When InScLuN₃ [#44] is calculated with GGA-PBEsol, the polycrystalline transverse sound velocity is 3.749 km s⁻¹ and the θD from elastic constants is 535.8 K.
We ran GGA-PBEsol on CSi₃O₈ [#156] and found that its formation enthalpy is -2.28 eV/atom.
We ran GGA-PBE on Nb8AsP7 [C2] (+1.5% uniaxial strain along [100], other dimensions held) and found that its average nearest-neighbor distance is 2.543 Å, its shortest bond length from As to its first coordination sphere is 2.604 Å and its longest As–X distance (X = first-shell neighbor) is 2.606 Å.
When WHfC₂ [#166] is calculated with r²SCAN, the V/N is 11.3 Å³/atom.
We ran GGA-PBE on CuMgPCl [#119] and found that its D(E) averaged from about 0.2 eV below to about 0.2 eV above EF is 0.456 states/eV per atom.
When Zr₂PbBaO₆ [#123] (under 5 GPa pressure) is calculated with HSE06@PBE, the calculated minimum direct band gap is 4.928 eV.
We ran MACE-MPA-0 (machine-learned potential) on B2 RuHf [#221] ((110) in-plane biaxial strain of -2%) and found that its E_strained − E_unstrained is 14.26 meV per atom and its average in-plane normal stress (+ tensile, − compressive) is -6.865 GPa.
We ran GGA-PBEsol on Hg₉Co₂K [#191] (uniaxial strain ∥ [11̄00]: +2%) and found that its net magnetization is 0.21 μB per atom.
When Cs6Cr2O5 [Cm] (+1% uniaxial strain along [100]) is calculated with GGA-PBE, the net magnetization is 0.31 μB per atom.
When SiSn [Imm2] (+1.2% biaxial strain in the (001) plane) is calculated with LDA, the E_strained − E_unstrained is 2.605 meV per atom and the average in-plane normal stress (+ tensile, − compressive) is 1.327 GPa.
When Ga₅InN₆ [#156] ((0001) in-plane biaxial strain of +1.5%) is calculated with GGA-PBEsol, the average electron effective mass is 0.12 mₑ.
We ran r²SCAN on NbTa [#65] (using the TaMo cell parameters) and found that its incompressibility is 248 GPa.
When WCrGa8 [C2/m] is calculated with PET-OMat-S (machine-learned potential), the formation enthalpy is 0.09 eV/atom.
We ran GGA-PBE on CPb₃ [#6] (uniaxial strain ∥ [100]: -2.4%) and found that its D(E) averaged from about 0.4 eV below to about 0.4 eV above EF is 0.372 states/eV per atom.
When B1 silver monofluoride is calculated with PBE+D4, the mean Fermi speed is 2.036 10⁵ m/s.
When PbTlCl₂Br [#51] (under 3 GPa pressure) is calculated with GGA-PBEsol, the V/N is 30.9 Å³/atom.
We ran vdW-DF2 on WHfC [#156] and found that its V/N is 14.9 Å³/atom.
We ran GGA-PBEsol on PbAlCr₄C₂ [#187] (using the Cr₄AlGeC₂ cell parameters) and found that its net magnetization is 0.10 μB per atom.
When TiCu₂Co [#99] is calculated with GGA-PBEsol, the ρ_calc is 8.021 g/cm³, the average nearest-neighbor distance is 2.448 Å, the cell length a is 3.037 Å, the c-axis length is 5.250 Å and the average Ti-site bond length (14 nearest neighbors) is 2.692 Å.
When NbTiN₂ [#10] (ε_biax = +1.6% in the (001) plane, all other strains zero) is calculated with LDA, the D(E) averaged from about 0.4 eV below to about 0.4 eV above EF is 0.436 states/eV per atom, the E_strained − E_unstrained is 11.15 meV per atom and the average in-plane normal stress (+ tensile, − compressive) is 11.34 GPa.
We ran GGA-PBE on Pd₃PtSr₂As₄ [#8] ((001) in-plane biaxial strain of -1.2%) and found that its cell length a is 11.04 Å, its unit-cell edge length b is 4.422 Å, its c-axis length is 9.106 Å, its ρ_calc is 8.045 g/cm³, its average nearest-neighbor distance is 2.674 Å and its shortest bond length from Pt to its first coordination sphere is 2.515 Å.
We ran HSE06@PBE on CsRbSiBrI5 [Imm2] and found that its calculated minimum direct band gap is 1.048 eV.
We ran GGA-PBE on a nanosheet of ZnHgCl₄ and found that its E_vac − E_CBM is 4.98 eV.
We ran GGA-PBEsol on silver(I) sulfide (Ag₂S) [#225] and found that its ρ_calc is 7.296 g/cm³, its average nearest-neighbor distance is 2.636 Å, its cell length a is 6.087 Å and its average Ag-site bond length (4 nearest neighbors) is 2.636 Å. As measured, it has a density of 6.68 g/cm³ (I, hi-argentite, cubic, 873 K) and a = 6.269 Å (high argentite, cubic).
We ran r²SCAN on β-antimony(III,V) oxide and found that its V/N is 12.8 Å³/atom. Experimentally, SbO2 (C2/c) has a volume of 12.66 Å³/atom (diffraction).
We ran HSE06@PBE on AlGa₃As₄ [#6] ((001) in-plane biaxial strain of -1%) and found that its calculated band-gap energy is 1.49 eV. Measurements on Ga0.75Al0.25As (alloy, F-43m) find a band gap of 1.81 eV (film, 300 K, direct, reflectivity).
We ran LDA on InScN₂ [#123] (uniaxial strain ∥ [110]: -1%) and found that its E_strained − E_unstrained is 1.090 meV per atom and its uniaxial stress (+ tensile, − compressive) is -3.034 GPa.
When Sc₂Ge₂Se₅ [#164] is calculated with rev-vdW-DF2, the V/N is 23.5 Å³/atom.
When Nb₂Ta₃C₅ [#12] is calculated with PET-OMat-S (machine-learned potential), the V/N is 11.3 Å³/atom.
We ran r²SCAN on NiCo₃Mn [#160] (under 6 GPa pressure) and found that its net magnetization is 1.72 μB per atom.
We ran revPBE on SrCaRu2O6 [P4/mmm] (remark: doubtful) and found that its D(E) averaged from about 0.2 eV below to about 0.2 eV above EF is 0.450 states/eV per atom and its largest local magnetic moment (spin contribution) is 1.197 μ_B.
When SnHg₂BaSe₄ [#23] is calculated with GGA-PBE, the formation enthalpy is -0.69 eV/atom.